First-principles data

Experimentally, Mg0.5Zn0.5O (alloy, P63mc) has a band gap of 4.5 eV (film). At the PBEsol level, a nitrogen-for-oxygen substitution (next to 3 Mg and 1 Zn) in ordered Mg0.5Zn0.5O (P3m1) (doped with 16.7% nitrogen and biaxially strained by +0.8% in the (0001) plane) shows a calculated largest spacing between adjacent energy levels near the Fermi level of 1.171 eV and a calculated highest occupied to lowest unoccupied eigenvalue gap of 0.000 eV.